Computed values

compound  space group  case  method  remark  computed band gap [eV]  measured
(0001) rhombohedral GaP surface  R-3m  18.9 Å thick film  DFT-LDA  -  0.00  bulk GaP (phase not stated): band gap = 2.3 eV (rounded value)
3R-MoS2  R3m  free-standing 2D crystal, 2 monolayers  HSE06@PBE  -  1.77  -
BiSbTe3  C2/m  sheet, 2 layers  HSE06@PBE  -  0.72  -
trigonal Al2MgH8  P-3m1  free-standing 2D crystal, 2 monolayers  DFT-LDA  -  4.06  -
In2GaAlAs2P2  Pmm2  -  GW (G0W0 from PBE)  -  1.09  -
alpha-InCuSe2  -  -  hybrid DFT (HSE06)  -  0.64  band gap = 1.05 eV (optical absorption)
orthorhombic ordered MoSe0.5Te1.5  Pmm2  -  rev-vdW-DF2  -  0.65  -
(110) zinc-blende Si0.5Ge0.5 surface  F-43m  9.8 Å thick hydrogen-passivated film  HSE06@PBE  -  1.67  Si0.5Ge0.5 (alloy, amorphous): optical gap = 1.43 eV (film, hydrogenated a-Si,Ge:H, about 50 at.% Ge, magnetron sputtered, Tauc plot)
monoclinic ordered W0.5Mo0.5O2  Cm  -  PBE+D3(BJ)  -  0.81  -
trigonal PbBrI  P3m1  free-standing 2D crystal, 1 layer thick  HSE06@PBE  -  3.49  -
CoCu  R-3m  (11-20) surface, 4.9 Å film  AM05  -  0.00  -
HfVS4  C2/m  sheet, 2 layers  PBE+D3(BJ)  -  0.00  -
monoclinic AlGa2BP4  Cm  -  hybrid DFT (HSE06)  -  1.62  -
rhombohedral BiSbSe2Te  R3m  -  hybrid DFT (HSE06)  -  0.69  BiSbSe2Te (tetradymite solid solution, R-3m): band gap = 0.3 eV (77 K, scanning tunneling spectroscopy)
(110) zinc-blende AlP surface  -  5.8 Å thick film  DFT (PBEsol)  -  0.33  bulk AlP (zincblende, F-43m): band gap = 2.45 eV (298 K, indirect)
(010) monoclinic Ga5InP6 surface  Cm  17.5 Å thick film  PBE+D3  -  1.03  -
trigonal Nb2MgSr3O9  P-3m1  -  r2SCAN+rVV10  -  3.27  -
Ti3Cr2N5  C2/m  (100) surface, 8.5 Å film  DFT (PBEsol)  -  0.00  -
rhombohedral ZnSnSe2  R3m  -  HSE06@PBE  -  0.61  -
(100) monoclinic ordered TiGe0.5Si1.5 surface  C2  4.2 Å thick film  DFT (r2SCAN)  -  0.00  -
(11-20) rhombohedral Ni2TiBaSb2 surface  R3m  6.4 Å thick film  DFT (PBE)  doubtful: the gap is so narrow that the bands may be crossed or inverted  0.02  -
(001) monoclinic Al6Co surface  C2/m  12.7 Å thick film  DFT (r2SCAN)  -  0.00  -
(100) monoclinic ordered NaCl0.6Br0.4 surface  C2/m  9.1 Å thick film  DFT (r2SCAN)  -  5.20  -
L10 FeNi  P4/mmm  (110) surface, 3.5 Å film  DFT (PBEsol)  -  0.00  -
GaN  -  free-standing 2D crystal  DFT (PBE)  -  2.18  -
tetragonal GaIn2PAs2  I-4m2  -  revTPSS  -  0.00  -
triclinic ordered GaAlSi0.25Ge0.75O5  P1  -  HSEsol  -  4.80  -
(0001) ilmenite TiNiO3 surface  R-3  4.6 Å thick film  DFT (PBE)  doubtful: the gap is so narrow that the bands may be crossed or inverted  0.06  -
Sc4Al3Cu  Im-3m  -  PW91  -  0.00  -
SiSSe  P3m1  sheet, 2 layers  r2SCAN+D3(BJ)  -  0.76  -
(110) cubic PdYGe surface  F-43m  9.1 Å thick film  DFT (PBEsol)  -  0.00  -
ScSnGeSbTe5  P3m1  -  HSEsol  -  0.76  -